Calculated properties

| Compound | Symmetry | Case | experimental value | Functional | Remark | Result |
|---|---|---|---|---|---|---|
| ordered ZnS0.5Se0.5 | P3m1, no. 156 | chlorine incorporated on the selenium sublattice (Cl_Se) (site 2 of 2), on 1 of 8 sublattice sites | - | SevenNet-0+D3(BJ) (machine-learned potential) | - | substitution energy -0.18 eV |
| ordered Ge0.875Si0.125 | P3m1, no. 156 | gallium incorporated on the germanium sublattice (Ga_Ge) (site 2 of 7), 14.3% Ga doping | - | optB88-vdW | doubtful | net spin moment of the cell 0.000 μB; largest spin moment on one atom 0.000 μB |
| CoAg(11-20) | P-6m2, no. 187 | 6.6 Å thick film | - | SevenNet-l3i5 (machine-learned potential) | - | surface energy 1.09 J/m2 |
| LaBiFe2O6 | R3, no. 146 | titanium incorporated on the iron sublattice (Ti_Fe) (site 2 of 2), 12.5% Ti doping | - | PBEsol | - | lattice constant a 5.472 Å; lattice constant c 13.33 Å; mean distance from the doped site to its 6 nearest neighbours 1.950 Å; change in volume per atom 1.878 % |
| zinc-blende CdS | F-43m | (110) surface, 6.2 Å film | - | WC | doubtful: it includes the strain energy of another functional's geometry | surface energy 0.53 J/m2 |
| L21 Ni2MnSi | - | neutral nickel vacancy (V_Ni), cell size N_atoms = 32 | - | SCAN | - | density of states within about 0.4 eV of the Fermi level 0.538 states/eV per atom; spin polarisation near the Fermi level -29.81 %; net spin moment of the cell 33.42 μB; largest spin moment on one atom 3.734 μB |
| TaVNb4N6 | P-62m | - | - | PBE | doubtful: it includes the strain energy of another functional's geometry | energy of mixing from TaNb2N3 and VNb2N3 in the P-62m structure -2.885 meV/atom |
| Hf2Sn2S3Se5 | Cm, no. 8 | 2D sheet, 1L | - | PET-OMat-S+D3(BJ) (machine-learned potential) | - | cleavage energy 0.36 J/m2 |
| Ga2O3 | - | (100) surface slab, approx. thickness 12 Å, In instead of the outermost Ga | - | AM05 | - | ionization energy 6.85 eV |
| chalcopyrite CuGaSe2 | I-42d | (110) surface, 5.9 Å film | bulk CuGaSe2 (chalcopyrite, I-42d): band gap = 1.63 eV (298 K) | vdW-DF2 | - | calculated smallest direct gap 1.152 eV |
| 3R-WS2 | R3m, no. 160 | 2D sheet, 2-layer | - | PBE+D3(BJ) | - | cleavage energy 0.58 J/m2 |
| orthorhombic GeSe | - | 2D sheet, 1L | GeSe (Pnma): electron affinity = 4.27 eV (ionisation energy less the band gap) | RPBE | - | electron affinity 3.48 eV |
| ordered AlSe0.25S0.75 | P3m1, no. 156 | chlorine incorporated on the selenium sublattice (Cl_Se), on 1 of 4 sublattice sites | - | SevenNet-0 (machine-learned potential) | doubtful: it includes the strain energy of another functional's geometry | substitution energy -0.76 eV |
| MoVS2Se2 | P-6m2, no. 187 | - | - | rev-vdW-DF2 | - | lattice constant a 3.230 Å; lattice constant c 12.53 Å |
| ordered Ge0.5Si2.5N4 | Pm, no. 6 | neutral silicon vacancy (V_Si) (site 2 of 5), cell size N_atoms = 28 | - | PBEsol | doubtful: the moment doesn't fit the electron count, so bands are partly filled on this k-mesh | net spin moment of the cell 2.23 μB; largest spin moment on one atom 0.345 μB |
| Ta2O5(010) | Pmmn, no. 59 | 6.6 Å thick film | - | PBE | - | ionization energy 5.61 eV |
| WTaO4 | P-421m, no. 113 | neutral oxygen vacancy (V_O) (next to 2 Ta and 1 W), 24 atoms per supercell, pure elements as reference | - | PBE | doubtful: the cell isn't fully relaxed | defect formation energy 5.66 eV |
| ordered Sc0.75Al0.25N | Pm-3m, no. 221 | - | - | HSE06 | - | calculated band gap 1.43 eV |
| Na2PdC2 | P-3m1 | - | - | r2SCAN | - | volume 17.8 Å³/atom |
| B12AsP | R3m | neutral As-on-P antisite, 56-atom cell, from the pure elements | - | r2SCAN | - | defect formation energy 0.82 eV |
| GaSe(10-10) | P63/mmc, no. 194 | 16.3 Å thick film | - | PBE | - | mean distance to the nearest neighbour 2.724 Å; distance between the film's outermost nuclei 15.31 Å; shortest distance between two atoms 2.649 Å |
| SnGeSi2O8 | Cmmm | neutral Si vacancy, 24-atom cell | - | r2SCAN | - | net spin moment of the cell 4 μB; largest spin moment on one atom 0.573 μB |
| AgCuAl2 | Cm | - | - | PET-OMAD-S (machine-learned potential) | - | volume 14.7 Å³/atom |
| hexagonal Na3Bi | P63/mmc | (10-10) surface, 14.0 Å film | - | LDA | - | work function 3.33 eV |
| Al2CS(11-20) | R3m, no. 160 | 10.4 Å thick film | - | PBE | - | calculated smallest direct gap 0.967 eV |
| ordered Sn0.5Si0.5O2 | Cmmm, no. 65 | nitrogen incorporated on the oxygen sublattice (N_O) (4-fold site), biaxial ε∥ = +3% on (010) ≡ {110}_tet, 3.12% N | - | LDA | - | net spin moment of the cell 1 μB; largest spin moment on one atom 0.720 μB |
| GaAlAsSb | R3m, no. 160 | neutral arsenic interstitial (As_i), 28 atoms per supercell, pure elements as reference | - | PW91 | doubtful: it includes the strain energy of another functional's geometry | defect formation energy 2.32 eV |
| B2 CsCl(110) | - | 5.7 Å thick film | - | PET-OMat-S (machine-learned potential) | - | surface energy 0.13 J/m2 |
| ordered Mg0.5Zn0.5Te(11-20) | R3m, no. 160 | 4.4 Å thick film | - | PBEsol+D3 | doubtful: it includes the strain energy of another functional's geometry | surface energy 0.47 J/m2 |
| AlInGa4Se6 | - | sheet | - | PBE | doubtful | ionization energy 5.80 eV |
| ordered W0.8Mo0.2(010) | Fmmm, no. 69 | 9.0 Å thick film | - | PBE | - | density of states within about 0.2 eV of the Fermi level 0.811 states/eV per atom |
| ordered GaSe0.5S0.5 | P3m1, no. 156 | 2D sheet, 2-layer | - | PBE+D3(BJ) | doubtful | ionization energy 5.44 eV |